We ran revPBE+D3(BJ) on InGa$_3$Te$_2$Se$_2$ (space group P3m1, trigonal) and found that its calculated widest DOS gap near the Fermi level E$_F$ is 0.482 eV and its calculated ε(lowest unoccupied) − ε(highest occupied) is 0.482 eV.
When a free-standing 2D crystal of Ga$_2$TeSe (space group P-3m1, trigonal) (3 layers) is calculated with PBE+D3(BJ), the calculated energy band gap is 0.73 eV. Experiment gives GaTe0.5Se0.5 (alloy, monoclinic, C2/m) a band gap of 1.8 eV (nanostructure, photoluminescence).